1. indium(II) selenide, two-dimensional structure: LDA (remark: without LO-TO splitting) highest zone-center phonon 232 cm-1
2. YFe2Sb2 (I4/mmm): PBE formation energy -0.2 eV/atom
3. AuGaO<sub>2</sub> (P6<sub>3</sub>/mmc): PBE calculated band gap 0.0 eV
4. ordered MgGe<sub>0.5</sub>Si<sub>0.5</sub>O<sub>3</sub> (R3): rigid-ion Morse (force field) elastic constant C44 63.83 GPa, Poisson's ratio (Hill average) 0.302, longitudinal speed of sound in a polycrystal 8.563 km/s, transverse speed of sound in a polycrystal 4.558 km/s, elastic Debye temperature 713.9 K
5. Au<sub>4</sub>InBi (R3), +3% uniaxial strain along [0001]: PET-MAD-S 1.6 (machine-learned potential) volume 21 Å³/atom
6. sodium lanthanum titanate (P4/mmm): PBEsol elastic constant C33 342.0 GPa, elastic constant C44 84.54 GPa
7. RbKVO<sub>3</sub> (Cmcm): PBE+U volume 18 Å³/atom
8. TaNi<sub>2</sub> (I4/mmm), at 6 GPa: PBE lattice constant a 3.144 Å, lattice constant c 7.838 Å, density 12.79 g/cm³, mean distance to the nearest neighbour 2.578 Å, shortest distance from Ni to its first shell of neighbours 2.577 Å, longest distance from Ni to its first shell of neighbours 2.614 Å [measured: TaNi2 (I4/mmm) at ambient pressure: a = 3.16, c = 7.95 Å (diffraction)]
9. Hf<sub>2</sub>V<sub>2</sub>CN<sub>3</sub> (C2/m), +2% biaxial strain in the (100) plane: r2SCAN density of states within about 0.2 eV of the Fermi level 0.536 states/eV per atom, energy relative to the unstrained cell 13.80 meV/atom, mean in-plane stress, positive in tension 10.25 GPa
10. Li<sub>3</sub>CrF<sub>6</sub> (P-4n2): PBE+U largest spin moment on one atom 2.920 μB
11. ordered W<sub>0.5</sub>Mo<sub>0.5</sub>Te<sub>2</sub> (P-6m2): rVV10 bulk modulus 40 GPa
12. TaSn2S6 (P-3m1): PBE density of states within about 0.2 eV of the Fermi level 0.239 states/eV per atom
13. Lu<sub>2</sub>CoO<sub>4</sub> (Pnma): PBE+U volume 14 Å³/atom
14. InLiTe (Pnma): HSE06@PBE calculated band gap 0.8 eV
15. Ba<sub>2</sub>ZrSnO<sub>6</sub> (P4/mmm), at 8 GPa, started as Amm2: HSE06@PBE calculated smallest direct gap 6.077 eV [measured: BaZr0.5Sn0.5O3 (alloy, Pm-3m) at ambient pressure: band gap 4.2 eV (UV-vis diffuse reflectance at room temperature)]
16. LaNiSi (I4<sub>1</sub>md), -4.5% biaxial strain in the (001) plane: r2SCAN density of states within about 0.2 eV of the Fermi level 0.730 states/eV per atom, energy relative to the unstrained cell 40.43 meV/atom, mean in-plane stress, positive in tension -6.597 GPa
17. ordered Si<sub>0.5</sub>Ge<sub>0.5</sub> (Pmma): Tersoff (force field) shear modulus (Hill average) 55.82 GPa, Young's modulus (Hill average) 137.7 GPa, energy relative to the Cm structure 0.24 meV/atom
18. CoTi (Pm-3m): EAM (force field) (remark: without LO-TO splitting) highest zone-center phonon 269 cm-1
19. gallium monotelluride, two-dimensional structure, -1% biaxial strain in its plane: HSE06@PBE ionization potential 5.7 eV
20. wurtzite gallium monoarsenide (P6<sub>3</sub>mc), +3.6% uniaxial strain along [0001]: MS2 lowest optical phonon at the zone centre (negative if imaginary) 59.81 cm⁻¹
21. Co4NiGe (P-6m2): MACE-MPA-0 (machine-learned potential) formation energy 0.0 eV/atom
22. Se<sub>5</sub>S (P1), -2% uniaxial strain along [001]: rev-vdW-DF2 calculated band gap 0.7 eV
23. Mo<sub>3</sub>Nb<sub>2</sub>VS<sub>12</sub>, two-dimensional structure, +3% biaxial strain in its plane: MACE-MPA-0 (machine-learned potential) energy relative to the unstrained cell 25.10 meV/atom, mean in-plane stress, positive in tension 4.001 N/m
24. iridium: PBE bulk modulus 349 GPa [measured: bulk modulus 355 GPa (fcc, 300 K)]